DFT results

PBE gives the (110) surface plane of fluorite cadmium fluoride [Fm3̄m] (5.8-Å-thick slab) an ionisation energy of 7.16 eV. As measured, CdF2 (Fm-3m) has an ionisation energy of 11.7 eV (photoemission threshold, Ar-sputtered and annealed surface, UPS). PBE gives In4AlP5 [I-4] a lowest zone-center optical phonon frequency (negative if imaginary) of 75.27 cm-1. PBE+D3(BJ) gives a 2D slab of S3 Se3 Sn2 V1 [Cm] (1-layer) an enthalpy of formation of -0.41 eV atom⁻¹. PBEsol predicts that the (110) surface plane of Nb1 Ru3 Ta2 [P4/mmm] (8.6-Å-thick slab) has a surface formation energy of 2.52 J m⁻². PBE predicts that niggliite (PtSn) has a density of states within about 0.4 eV of the Fermi energy of 0.397 states/eV per atom. LDA predicts that Mo4 S5 Se1 Te2 [Pm] has a computed energy band gap of 0.20 eV. PBE gives the (110) surface of zinc-blende CuCl [F-43m] (9.4 Å film) a surface formation energy of 0.05 J m⁻². MACE-MPA-0 (machine-learned potential) predicts that the neutral P vacancy (V_P) (next to 2 Ga and 2 In) in Al1 Ga2 In2 P5 [Cm] (30-atom supercell, referenced to the pure elements) has a formation energy E_f of 2.00 eV. SCAN gives a 2D slab of Bi1 Ge1 Sb1 Te4 [R3m] (1-layer) (remark: doubtful) an electron affinity χ of 4.38 eV. r²SCAN+rVV10 predicts that the (100) surface plane of Co1 O4 Sr1 Y1 [I4mm] (9.2-Å-thick slab) has a work function of 3.31 eV. PBE0 gives Si incorporated on the Ga sublattice (Si_Ga) (site 3 of 4) in Ga4 S1 Se3 [P3m1] (doped with 25% silicon) (remark: doubtful) a computed maximum bandgap in the neighbourhood of the Fermi energy of 0.619 eV, a net magnetic moment of the simulation cell (spin only) of 0.250 Bohr magnetons and a largest on-site spin moment of 0.064 Bohr magnetons. PET-OMAD-S (machine-learned potential) predicts that Al1 Ga1 In2 Sb4 [Pm] has an enthalpy of formation of -0.08 eV atom⁻¹. PBE+D3(BJ) predicts that ZnAl2P2I2 [Fmm2] has a direction-averaged hole mass mh (harmonic mean) of 0.656 m0. PBEsol+D3 gives Cd1 Mg2 S3 [Cmc2₁] an average volume per atom of 23.2 Å³ per atom. PBEsol predicts that B6 N1 P5 [P31m] (remark: doubtful) has a mean clamped-ion dielectric constant of 9.106 and a mean long-wavelength refractive index of 3.018. MEAM (force field) gives the (110) surface of B20 PtAl [P213] (6.9 Å film) a surface formation energy of 1.62 J m⁻². r2SCAN predicts that CsCl-type LiAg [Pm-3m] has an average volume per atom of 15.7 Å³ per atom. Experimentally, it has a volume of 15.90 Å³/atom (diffraction). PBE predicts that La substituting for Ba in BaCuRuAs2 [I-4m2] (1 in 5) (remark: doubtful: the average over energy may be far from the value at the Fermi level itself, and can even change the other way) has a density of states within about 0.4 eV of the Fermi energy of 0.785 states/eV per atom. PBE gives WSeS [P-6m2] a computed maximum bandgap in the neighbourhood of the Fermi energy of 0.588 eV and a computed highest occupied to lowest unoccupied eigenvalue gap of 0.588 eV. In experiments on WSeS (P3m1), the optical gap is 1.84 eV (film, 1 layer, photoluminescence band centre). PBE predicts that Se incorporated on the As sublattice (Se_As) in As1 In3 N1 Sb1 [P3m1] (1 in every 4 substituted) has a lattice constant a of 4.184 Å, a length of lattice vector c of 10.73 Å, an average of the 4 shortest interatomic distances from the doping site of 2.745 Å and a change in cell volume per atom of 1.351 %. PBE+U gives the (100) surface plane of O4 Ti1 V1 [P4̄2₁m] (6.9-Å-thick slab) a largest on-site spin moment of 1.647 Bohr magnetons. LDA gives the (110) surface of Ti2AgZn [P4/mmm] (4.0 Å film) (remark: doubtful: it includes the strain energy of another functional's geometry) a surface formation energy of 1.90 J m⁻². PBE gives Cu4 Sc3 Y1 [Im3̄m] an enthalpy of formation of -0.25 eV atom⁻¹. PBEsol predicts that the (111) surface plane of L12 Au₃Cu (6.9-Å-thick slab) has a nearest-neighbor distance averaged over all atoms of 2.749 Å, a slab thickness between the outermost nuclei of 4.646 Å and a min. internuclear distance of 2.711 Å. CHGNet 0.3.0 (machine-learned potential) gives Cs1 K2 O8 Sc1 V2 [P3̄m1] a bulk modulus B of 44 GPa. HSE06@PBE gives a neutral interstitial F atom (Fᵢ) in Al1 In1 O3 [R32] (40 atoms/cell) a computed maximum bandgap in the neighbourhood of the Fermi energy of 3.102 eV, a computed highest occupied to lowest unoccupied eigenvalue gap of 3.102 eV, a net magnetic moment of the simulation cell (spin only) of 1 Bohr magnetons and a largest on-site spin moment of 0.424 Bohr magnetons. PBE gives Mn1 O4 Ru1 [Cmmm] (remark: doubtful) a lattice constant a of 6.353 Å, a b-axis length of 6.436 Å, a length of lattice vector c of 2.968 Å, a D_calc of 6.022 g cm⁻³, a nearest-neighbor distance averaged over all atoms of 1.921 Å and a min. internuclear distance of 1.909 Å. PBE predicts that Al4 As3 P1 [P4̄3m] has a bulk modulus B of 71 GPa. MACE-MPA-0 (machine-learned potential) gives Al2 B2 P3 Sb1 [Fmm2] an average volume per atom of 17.5 Å³ per atom. PET-MAD-S 1.6 (machine-learned potential) gives O4 Ru1 W1 [Cmmm] an average volume per atom of 10.9 Å³ per atom. SevenNet-l3i5 (machine-learned potential) gives neutral interstitial S (Sᵢ) in antifluorite sodium sulfide [Fm3̄m] (sulfur-rich, 48 atoms/cell) a formation energy E_f of 0.76 eV. PBEsol predicts that Cs1 I6 Rb1 Sn1 [F4̄3m] has a lattice constant a of 11.51 Å.